First-principles data

At the rigid-ion Morse (force field) level, GeSiO4 in #5 (+3% biaxial strain in the (010) plane) shows a volume of 17.9 Å³ per atom.
At the GGA-PBE level, RbNaH2O2 in #6 (+3% biaxial strain in the (001) plane) shows a volume of 18.1 Å³ per atom.
At the PET-OMat-S (machine-learned potential) level, LiAlCo4Se8 in #216 shows a volume of 19.0 Å³ per atom.
According to GGA-PBEsol, Rb2CuCl4 in #64 has a volume of 27.2 Å³ per atom. Experiment gives Rb2CuCl4 (Cmce) a volume of 28.70 Å³/atom (diffraction).